zinc-blende AlP (F-43m), +3% uniaxial strain along [001] | GFN1-xTB (tight binding) | volume per atom: 21.7 Å^3/atom
TiNbSiGe (Pmm2), -2% biaxial strain in the (001) plane | DFT-PBEsol | volume per atom: 15.1 Å^3/atom
Zr2NSe (R-3m) | SevenNet-0 (machine-learned potential) | volume per atom: 16.3 Å^3/atom
Li4CuF5 (R-3m) | PET-MAD-S 1.6 (machine-learned potential) | volume per atom: 8.6 Å^3/atom
Ga2ScAlO6 (P1) | PET-OMAD-S+D3(BJ) (machine-learned potential) | volume per atom: 10.6 Å^3/atom
W2GaLiO8 (#13) | SevenNet-0 (machine-learned potential) | volume per atom: 11.3 Å^3/atom
AlMn3Mg2Se8 (#166), under biaxial strain of +1% in the (11-20) plane | MACE-MPA-0 (machine-learned potential) | volume per atom: 23.3 Å^3/atom
PbGe2Si5 (#160) | DFT-PBE | volume per atom: 23.5 Å^3/atom
HfPbBi2O6 (#148), at 3 gigapascals | SevenNet-l3i5+D3(BJ) (machine-learned potential) | volume per atom: 15.7 Å^3/atom
GeSi2O6 (#21), under biaxial strain of -1% in the (001) plane | rigid-ion Morse (force field) | volume per atom: 14.8 Å^3/atom
B2 AlPd, under biaxial strain of -1% in the (110) plane | MACE-MPA-0 (machine-learned potential) | volume per atom: 14.2 Å^3/atom
MgZnSe2 (P3m1) | PBEsol+D3(BJ) | volume per atom: 24.2 Å^3/atom
LaYSc2O6 (P4/mmm) | SevenNet-0 (machine-learned potential) | volume per atom: 13.3 Å^3/atom
ordered AlP0.5As0.25Sb0.25 (#25), [001] axis strained uniaxially by -1.5% | DFT-PBE | volume per atom: 23.5 Å^3/atom
RbCs2I3 (#139), [001] axis strained uniaxially by +1.5% | MACE-MPA-0+D3(BJ) (machine-learned potential) | volume per atom: 54.0 Å^3/atom
Sm3Co8Sn4 (P63mc) | DFT-PBE | volume per atom: 17.5 Å^3/atom
In2O3 (#15) | DFT-PBEsol | volume per atom: 17.6 Å^3/atom; vs expt.: In2O3 (R-3c): volume = 12.61 Å³/atom (diffraction)
beta-Zn2BaP2 | PET-MAD-S 1.6 (machine-learned potential) | volume per atom: 21.2 Å^3/atom; vs expt.: volume = 21.37 Å³/atom (diffraction)
ordered Rb0.5Li0.5NbO3 (#155) | SevenNet-0 (machine-learned potential) | volume per atom: 13.0 Å^3/atom
PbSiO3 (#221) | DFT-PBEsol | volume per atom: 10.2 Å^3/atom; vs expt.: PbSiO3 (P2/c): volume = 14.79 Å³/atom (diffraction)
δ-WC, under biaxial strain of -1% in the (0001) plane | DFT-PBEsol | volume per atom: 10.1 Å^3/atom; vs expt.: unstrained WC (P-6m2): volume = 10.38 Å³/atom (diffraction)
quartz (SiO2) (#154), under biaxial strain of +2.4% in the (0001) plane | non-SCC DFTB (tight binding) | volume per atom: 12.9 Å^3/atom; vs expt.: unstrained SiO2 (P3221): volume = 12.55 Å³/atom (diffraction)
ordered In0.5Ga0.5AlS3 (#8) | MACE-MPA-0 (machine-learned potential) | volume per atom: 25.2 Å^3/atom
Ni6PtIrSi8 (#6), under biaxial strain of +2.4% in the (001) plane | PET-OMat-S (machine-learned potential) | volume per atom: 13.2 Å^3/atom